{"compound": "C5H4N2O3S2", "space_group": "P-1", "system": "-1.2% biaxial strain in the (001) plane", "expt.": "C5H4N2O3S2 (P-1): a = 5.833, b = 7.459, c = 9.197 Å (293 K, X-ray diffraction, on the paper's own axes)", "method": "r2SCAN+D3(BJ)", "unit cell dimension a [Å]": 5.705, "unit cell dimension b [Å]": 7.262, "unit-cell parameter c [Å]": 9.069, "density ρ [g/cm3]": 1.981, "average nearest-neighbor distance ⟨d_NN⟩ [Å]": 1.232, "smallest first-neighbour distance of sulfur [Å]": 1.734}
{"compound": "hexagonal ZrNbGaC", "space_group": "P-6m2", "method": "GGA-PBEsol", "remark": "without LO-TO splitting", "top zone-centre optical mode [1/cm]": 615}
{"compound": "monoclinic Cd3AlGa2Bi3Te3", "space_group": "Cm", "system": "Cm order with 67% unlike pairs", "method": "r²SCAN", "V/N [Å³ per atom]": 34}
{"compound": "monoclinic Pd7Sn3", "space_group": "C2/m", "system": "+1% biaxial strain in the (001) plane", "method": "HSE03", "DOS near E_F (about ±0.2 eV) [states/eV per atom]": 0.352, "energy difference ΔE with respect to the unstrained lattice [meV per atom]": 2.153, "mean biaxial stress (tension positive) [GPa]": 2.007}
{"compound": "orthorhombic YAg", "space_group": "Cmcm", "expt.": "YAg (Pm-3m): formation enthalpy -53.6 kJ/mol", "method": "GGA-PBEsol", "ΔE_f [eV per atom]": -0.3}
{"compound": "CdCuAs", "space_group": "I41md", "method": "r²SCAN", "ΔE_f [eV per atom]": 0.1}
{"compound": "monoclinic ordered TiPtS1.5Se2.5", "space_group": "Pm", "method": "rev-vdW-DF2", "calculated bandgap [eV]": 0.0}
{"compound": "tetragonal Hg2Mg5S7", "space_group": "I-4m2", "method": "GGA-PBEsol", "calculated bandgap [eV]": 1.1}
{"compound": "Hf6PdSn", "space_group": "P3", "method": "PET-OMAD-S (machine-learned potential)", "bulk modulus B [GPa]": 114}
{"compound": "cubic CsHg", "space_group": "Pm-3m", "method": "GGA-PBEsol", "bulk modulus B [GPa]": 9}
{"compound": "orthorhombic Sc6CoNi", "space_group": "Pmmm", "system": "-2.4% uniaxial strain along [010]", "method": "GGA-PBEsol", "V/N [Å³ per atom]": 19}
{"compound": "tetragonal NiAl4", "space_group": "I4/m", "system": "-1.2% biaxial strain in the (001) plane", "method": "PBEsol+DMFT", "largest long-lived d-shell local moment in the paramagnetic state [μB]": 0.057, "largest instantaneous d-shell moment m_inst [μB]": 0.988, "ratio of the quasiparticle effective mass to the band mass": 1.099}
{"compound": "trigonal PbSi5Ge6", "space_group": "P3m1", "system": "at 1.5 GPa", "method": "HSE", "V/N [Å³ per atom]": 22}
{"compound": "orthorhombic Cr5Si", "space_group": "Cmmm", "system": "at 5 GPa", "method": "r²SCAN", "remark": "doubtful", "DOS near E_F (about ±0.2 eV) [states/eV per atom]": 0.407, "spin polarization near the Fermi level [%]": -80.39, "largest atomic spin magnetic moment [μB]": 2.126}
{"compound": "monoclinic C7H8P4Te", "space_group": "P21", "method": "rVV10", "V/N [Å³ per atom]": 13}
{"compound": "trigonal PdAu3Sn6", "space_group": "P3m1", "system": "-0.8% biaxial strain in the (0001) plane", "method": "r²SCAN", "strain along the (0001) plane normal [%]": 0.862}